Computed values

When a neutral Au antisite on the Pt site in Sc3Pt2Au intermetallic (P4/mmm) (24 atoms per supercell) is calculated with r2SCAN meta-GGA, the density of states within about 0.4 eV of the Fermi level is 0.603 states/eV per atom.
We ran HSE06 hybrid DFT on the yttrium scandium sulfide YSc2S3 (P-3m1) and found that its calculated band gap is 0.0 eV.
We ran HSE06 hybrid DFT on a (100)-oriented surface of barium calcium cadmium antimonide BaCaCdSb2 (Cmc2_1) (thickness t = 4.7 Å) and found that its surface energy is 0.7 J/m2.
In experiments on FeF3 (Fd-3m), the ordered moment is 3.32 μB (for Fe, by neutron scattering). When the iron fluoride FeF3 (I4_1/amd) is calculated with WC, the largest spin moment on one atom is 3.982 μB.
We ran r2SCAN+D3(BJ) on HfZrTiS6 (Cm) and found that its formation energy is -1.8 eV/atom.
When a (110)-oriented surface of NbRu2Fe intermetallic (P4/mmm) (thickness t = 6.6 Å) is calculated with LDA (VWN), the magnetic moment is 0.8 μB/atom.
When Al2Ba3Sn6SrZn8 (Fmm2) is calculated with PET-MAD-S 1.6 (machine-learned potential), the transverse speed of sound in a polycrystal is 2.089 km/s and the elastic Debye temperature is 239.2 K.
When a (110)-oriented surface of Ti3Ru intermetallic (P4/mmm) (thickness t = 8.6 Å) is calculated with WC (remark: doubtful: it includes the strain energy of another functional's geometry), the surface energy is 2.2 J/m2.
We ran r2SCAN meta-GGA on a (10-10) thin film of Y3RhGa3Sn2 intermetallic (ca. 12 Å thick, in the ordered crystal's own setting) and found that its work function is 3.4 eV.
We ran r2SCAN meta-GGA on fcc H2Np (remark: not the ground state; doubtful: the cells may be in different spin or electronic states, so their differences needn't come from the stated change) and found that its density of states within about 0.4 eV of the Fermi level is 0.946 states/eV per atom, its spin polarisation near the Fermi level is 64.08 % and its largest spin moment on one atom is 3.024 μB.
When a neutral Sn interstitial in ZrMn6GaSn5 (P-6m2) (39-atom cell) is calculated with DFT (PBEsol), the density of states within about 0.4 eV of the Fermi level is 0.571 states/eV per atom, the spin polarisation near the Fermi level is -2.54 % and the largest spin moment on one atom is 2.429 μB.
We ran DFT (PBEsol) on the (100) surface of CrSnO4 (I-4m2) (7.6 Å film) and found that its ionization potential is 5.3 eV.
When a substitutional Mn impurity at the vanadium site (site 1 of 4) in hafnium niobium vanadium carbide HfNbV2C4 (R3m) (25% Mn substitution) is calculated with DFT (PBEsol), the density of states within about 0.4 eV of the Fermi level is 0.390 states/eV per atom, the spin polarisation near the Fermi level is -5.79 % and the largest spin moment on one atom is 1.901 μB.
We ran DFT-LDA on As4GeS3Y8 (R-3m) and found that its density of states within about 0.4 eV of the Fermi level is 0.242 states/eV per atom.
When Ga6AlP3As4 (Imm2) is calculated with DFT (PBEsol), the lattice constant a is 3.936 Å, the lattice constant b is 3.936 Å and the lattice constant c is 38.95 Å.
When a sheet of Ga6Te4SeS (Cm) (1 layer) is calculated with HSE12, the calculated smallest direct gap is 2.599 eV and the hole mass (harmonic mean over directions) is 0.502 m_e.
We ran HSE06+D3(BJ) on a free-standing 2D crystal of S3Se7Sn3Zr2 (Cm) (N = 2 layers) and found that its calculated band gap is 0.6 eV.
We ran DFT-LDA on Co2PdNi6 intermetallic (C2/m) and found that its density of states within about 0.2 eV of the Fermi level is 1.256 states/eV per atom, its spin polarisation near the Fermi level is -73.16 % and its largest spin moment on one atom is 1.670 μB.
When Zr3Ru4Ga intermetallic (C2/m) is calculated with mTASK, the density of states within about 0.4 eV of the Fermi level is 0.349 states/eV per atom.
We ran MACE-MPA-0 (machine-learned potential) on a substitutional Ni impurity at the Cu site (next to 6 Ag and 6 Cu) in Ag3Cu2Al2 intermetallic (R3m) (1/8 substitution) and found that its substitution energy is 0.3 eV.
We ran HSE06 hybrid DFT on Cu11Al intermetallic (P-62m) and found that its calculated band gap is 0.0 eV.
We ran HSE06 hybrid DFT on In substituting for Tl (site 1 of 2) in NaLaTl2I6 (R3) (25% In) (remark: doubtful) and found that its lattice constant c is 21.99 Å.
We ran TM on CrFe2Ni5 intermetallic (I4/mmm) and found that its magnetic moment is 1.1 μB/atom.
When a (110)-oriented surface of As2BaGe (I-42d) (thickness t = 13.2 Å) is calculated with r2SCAN+D3(BJ)-ATM, the ionization potential is 4.0 eV.
When a neutral Mo vacancy (site 1 of 3) in Mo3NbS4Se4 (Pmm2) (24 atoms per supercell) is calculated with HLE17, the density of states within about 0.4 eV of the Fermi level is 0.683 states/eV per atom.
When a neutral Zn vacancy (9-fold site) in Y3Pt2Zn9 intermetallic (C2/m) (28 atoms per supercell) is calculated with r2SCAN meta-GGA, the density of states within about 0.4 eV of the Fermi level is 0.477 states/eV per atom.
We ran DFT (PBEsol) on a (001) thin film of copper bismuth oxide CuBiO3 (ca. 13 Å thick, in the ordered crystal's own setting) and found that its electron affinity is 5.0 eV.
We ran HSE06 hybrid DFT on a neutral Si-on-Zn antisite in Zn2GeSi2O8 (C2/m) (39-atom cell) and found that its mean outward shift of the defect site's first shell of neighbours is 0.060 Å and its largest shift of a host atom is 0.340 Å.
When a free-standing 2D crystal of ClScSe (Pmmn) (N = 3 layers) is calculated with DFT-LDA, the ionization potential is 6.1 eV.
We ran r2SCAN+D4 on a substitutional Ga impurity at the Au site (site 3 of 3) in Au5Ag intermetallic (P-6m2) (20% Ga substitution) and found that its density of states within about 0.4 eV of the Fermi level is 0.262 states/eV per atom.
We ran HSE12s on a (11-20)-oriented surface of chromium nitride Cr3N (P6_322) (thickness t = 6.9 Å) (remark: doubtful: it includes the strain energy of another functional's geometry) and found that its surface energy is 2.4 J/m2.
When a (311)-oriented surface of CrRh3 intermetallic (Pm-3m) (thickness t = 4.5 Å) is calculated with DFT (PBEsol) (remark: doubtful), the magnetic moment is 0.1 μB/atom.